Simulation summary

## trigonal Se, +3% [11-20] uniaxial strain
vdW-DF2 results
remark: without LO-TO splitting
highest Γ-point phonon frequency: 192 cm⁻¹
measured: unstrained Se (P3221): highest zone-centre phonon = 237 cm⁻¹ (Raman-active A1 mode)

## Li2TlICl2 [I-42m, no. 121]
PET-MAD-S 1.6 (machine-learned potential) results
volume per atom: 26.8 Å3/atom

## Ir4Co5Ni [P4/mmm, no. 123]
SevenNet-0 (machine-learned potential) results
formation energy: 0.05 eV atom⁻¹

## Co5Al2In [Cmmm, no. 65]
r2SCAN results
formation energy: -0.17 eV atom⁻¹